First-principles data

Formula  Symmetry  System  expt.  Theory  Remark  Result
HfCoSi  No. 216  -  -  GGA-PBE  -  net spin moment 0.27 Bohr magnetons per atom
NiPtAl₆  No. 187  -  -  PET-OMat-S (machine-learned potential)  -  E_form -0.41 eV per atom
Ag3CuCl2Br2  R-3m  at 1 GPa  -  GGA-PBE  -  length of lattice vector a 3.902 Å; c-axis lattice parameter 39.20 Å; calculated density 5.953 g/cm³; mean nearest-neighbour distance 2.754 Å; minimum first-shell distance around Ag 2.807 Å; longest Ag–X distance (X = first-shell neighbor) 2.876 Å
ZrSeTe  P3m1  at 2 GPa  -  PBE+D3(BJ)  -  density of states at the Fermi energy 0.296 states/eV per atom; mean Fermi velocity ⟨vF⟩ 4.465 10⁵ m/s
WNbS₂Se₂  No. 156  -  -  GFN1-xTB (tight binding)  without LO-TO splitting  ω_max(Γ) 409 cm⁻¹
CoFePt₂Ni₄  No. 47  -0.8% biaxial strain in the (001) plane  -  LDA  -  volume 11.4 A^3/atom
Zn₂SnGeN₄  No. 7  -  -  PET-OMat-S+D3(BJ) (machine-learned potential)  -  lowest optical phonon frequency at Γ (imaginary shown as negative) 103.7 cm⁻¹
CaZnO₂  No. 115  -0.75% biaxial strain in the (001) plane  -  MACE-MPA-0+D3(BJ) (machine-learned potential)  -  energy relative to the unstrained structure 0.470 meV/atom; direction-averaged in-plane stress σip (positive for tension) -0.792 GPa
HfVWC₂  No. 160  -  -  RPBE  -  DOS near EF (about ±0.2 eV) 0.318 states/eV per atom
Ta2O5  Pbam  -  -  GGA-PBE  -  directional harmonic mean hole mass ⟨1/mh*⟩⁻¹ 4.669 m0
NbW₃S₇Se  No. 6  -  -  LAK  doubtful: it includes the strain energy of another functional's geometry  E_form -0.86 eV per atom
molybdenum diselenide  -  2D sheet  -  PET-OMAD-S (machine-learned potential)  -  E_form -0.57 eV per atom
MnNiCo6  P4/mmm  -  -  LDA  doubtful  net spin moment 0.57 Bohr magnetons per atom
rock-salt tantalum monocarbide  -  -  -  GGA-PBEsol  without LO-TO splitting  ω_max(Γ) 565 cm⁻¹
KAlTi₂O₆  No. 38  on the lattice of KAlZr2O6  -  r²SCAN  -  theoretical energy band gap 3.11 eV
V2H  C2/m  -1.5% biaxial strain in the (001) plane  -  AM05  -  DOS near EF (about ±0.2 eV) 0.736 states/eV per atom; mean Fermi velocity ⟨vF⟩ 3.385 10⁵ m/s
LaScBr₄Cl₂  No. 6  +0.75% uniaxial strain along [001]  -  r²SCAN  -  length of lattice vector a 8.580 Å; unit-cell edge length b 3.781 Å; c-axis lattice parameter 8.823 Å; calculated density 3.730 g/cm³; mean nearest-neighbour distance 2.789 Å; minimum first-shell distance around La 2.807 Å
Ge3Si3N8  P-6  +3% biaxial strain in the (0001) plane, other dimensions held  -  GGA-PBEsol  -  mean nearest-neighbour distance 1.798 Å; minimum first-shell distance around Ge 1.847 Å; longest Ge–X distance (X = first-shell neighbor) 1.901 Å
Na4Au3  Cmmm  +1% biaxial strain in the (001) plane, other dimensions held  -  GGA-PBEsol  -  mean nearest-neighbour distance 2.836 Å; minimum first-shell distance around Au 2.836 Å; longest Au–X distance (X = first-shell neighbor) 3.085 Å
rubidium hexafluoronickelate(IV)  No. 225  +3% biaxial strain in the (001) plane  -  HSE  -  theoretical energy band gap 4.36 eV
ordered In₀.₅Ga₀.₅N  No. 123  -  -  GGA-PBEsol  -  bulk modulus 193 GPa
ordered Sn₀.₂₅Si₀.₂₅Ge₀.₅  No. 160  +2.4% uniaxial strain along [0001]  -  GGA-PBEsol  -  volume 25.2 A^3/atom
wurtzite indium(III) nitride  -  -1.5% biaxial strain in the (0001) plane  InN (F-43m): highest zone-centre phonon 457 cm⁻¹ (film, Raman scattering)  GGA-PBEsol  without LO-TO splitting  ω_max(Γ) 578 cm⁻¹
Sn₃Bi₂  No. 224  -  -  GGA-PBEsol  doubtful: the k-mesh, or the interpolation on it, may be too coarse  DOS near EF (about ±0.2 eV) 0.357 states/eV per atom
MnFe₂  No. 12  -  -  LDA  -  DOS near EF (about ±0.4 eV) 1.109 states/eV per atom; largest atomic spin magnetic moment 1.833 Bohr magnetons
ZrIrSi2  Pmn21  -  -  PET-OMat-S (machine-learned potential)  -  E_form -0.73 eV per atom
W₂Ga₃  No. 83  -  -  GGA-PBEsol  -  theoretical energy band gap 0.00 eV
GaAlO₃  No. 161  +2.4% biaxial strain in the (0001) plane  GaAlO3 (alloy, R-3c): band gap 6.45 eV (film, XPS energy-loss onset)  GW (G0W0@PBE)  -  theoretical energy band gap 5.54 eV
Cu₂InGaO₄  No. 51  +3% uniaxial strain along [001]  -  GGA-PBE  -  longest Cu–X distance (X = first-shell neighbor) 1.864 Å; mean lateral strain ε_lat -0.726 %
PbAl₂HfO₆  No. 123  -  -  HSE06@PBE  -  theoretical smallest direct gap 4.121 eV
silicon carbide  No. 166  +1.6% uniaxial strain along [11-20], other dimensions held  unstrained SiC (cubic, F-43m): smallest direct gap 6.0 eV (300 K)  GFN1-xTB (tight binding)  -  theoretical smallest direct gap 1.804 eV
yttrium tantalate  No. 115  -  YTaO4 (C2/c): highest zone-centre phonon 825 cm⁻¹ (powder, Raman at room temperature)  PET-OMat-S (machine-learned potential)  without LO-TO splitting  ω_max(Γ) 650 cm⁻¹